Simulation summary

| Compound | Space group | System | Method | Remark | Top optical phonon [cm⁻¹] | experiment |
|---|---|---|---|---|---|---|
| tetragonal SrAl2ZrO6 | No. 121 | - | DFT (PBEsol) | without LO-TO splitting | 753 | - |
| In8Te3Se2S3 | P4mm | - | SevenNet-0 (machine-learned potential) | without LO-TO splitting | 162 | - |
| YInN2 | P4/mmm | - | MACE-MPA-0 (machine-learned potential) | without LO-TO splitting | 431 | - |
| tetragonal ScNbO4 (scandium orthoniobate) | No. 115 | - | DFT (PBEsol) | without LO-TO splitting | 656 | - |
| hexagonal LiPt3B | No. 191 | - | PET-OMat-S (machine-learned potential) | without LO-TO splitting | 636 | - |
| tetragonal ordered Si0.5Ge0.5O2 | No. 109 | -1% uniaxial strain along [001] | DFT (PBEsol) | without LO-TO splitting | 881 | - |
| rhombohedral In4P2NSb | No. 160 | - | MACE-MPA-0 (machine-learned potential) | without LO-TO splitting | 516 | - |
| tetragonal Cu2CdZrSe4 | No. 121 | - | r2SCAN meta-GGA | without LO-TO splitting | 267 | - |
| HfTa2Si6 | C222 | - | PET-OMAD-S (machine-learned potential) | without LO-TO splitting | 384 | - |
| trigonal ordered ZnS0.5Se0.5 | No. 156 | -2.4% biaxial strain in the (0001) plane | DFT (PBEsol) | without LO-TO splitting | 342 | - |
| VFeSb | F-43m | on the lattice of NbFeSb | DFT (PBE) | without LO-TO splitting | 232 | - |
| GeSe (germanium(II) selenide) | - | isolated sheet, +2.4% uniaxial strain along a shortest lattice vector | DFT-LDA | without LO-TO splitting | 238 | - |
| trigonal B3PAsSb | No. 156 | - | PET-MAD-S 1.6 (machine-learned potential) | without LO-TO splitting | 744 | - |
| rock salt caesium hydride | - | - | DFT-LDA | without LO-TO splitting | 451 | - |
| thorianite (thorium(IV) oxide) | - | - | r2SCAN meta-GGA | without LO-TO splitting | 451 | highest zone-centre phonon 466 cm⁻¹ (by Raman spectroscopy, on a single crystal) |
| tetragonal ordered Zn2Sb0.5As0.5 | No. 99 | - | PET-MAD-S 1.6 (machine-learned potential) | without LO-TO splitting | 166 | - |
| rhombohedral Al3Ga2Sb3As2 | No. 160 | - | PET-OMat-S (machine-learned potential) | without LO-TO splitting | 350 | - |
| trigonal ordered ZnSe0.5Te0.5 | No. 156 | - | SevenNet-0 (machine-learned potential) | without LO-TO splitting | 185 | - |
| hexagonal ordered CdS0.5Se0.5 | No. 187 | - | PBEsol+D3(BJ) | without LO-TO splitting | 228 | - |
| wurtzite magnesium telluride | - | +1% biaxial strain in the (0001) plane, other dimensions held | DFT (PBE) | without LO-TO splitting | 247 | - |
| hcp gold | - | +1.8% shear strain between [1-100] and [0001] | DFT (PBE) | without LO-TO splitting | 130 | - |
| full-Heusler TaRu2Al | - | at 10 GPa | PET-OMat-S (machine-learned potential) | without LO-TO splitting | 318 | - |
| trigonal YLuAl2O6 | No. 164 | - | MACE-MPA-0+D3(BJ) (machine-learned potential) | without LO-TO splitting | 839 | - |
| rhombohedral perovskite cesium trichlorogermanate | - | -0.75% uniaxial strain along [1-100] | DFT (PBE) | without LO-TO splitting | 226 | unstrained CsGeCl3 (R3m): highest zone-centre phonon 237 cm⁻¹ (powder, unpolarised Raman) |
| tetragonal CaPd2As2 | No. 139 | - | PET-OMat-S (machine-learned potential) | without LO-TO splitting | 229 | - |
| orthorhombic HfTi2ZrSi4 | No. 47 | - | PET-OMAD-S (machine-learned potential) | without LO-TO splitting | 362 | - |
| B2 NbRu | - | - | DFT (PBE) | without LO-TO splitting | 123 | - |
| orthorhombic HfNiGe2 | No. 26 | - | DFT (PBE) | without LO-TO splitting | 239 | - |
| In2AlAs3 | Imm2 | on the lattice of In2GaAs3 | DFT (PBEsol) | without LO-TO splitting | 337 | - |
| HfTe2 (hafnium(IV) telluride) | - | isolated sheet | DFT (PBEsol) | without LO-TO splitting | 184 | - |
| half-Heusler yttrium platinum bismuth | - | +1.6% uniaxial strain along [001] | DFT-LDA | without LO-TO splitting | 170 | - |
| orthorhombic Sc2AlN3 | No. 71 | - | PET-OMat-S (machine-learned potential) | without LO-TO splitting | 613 | - |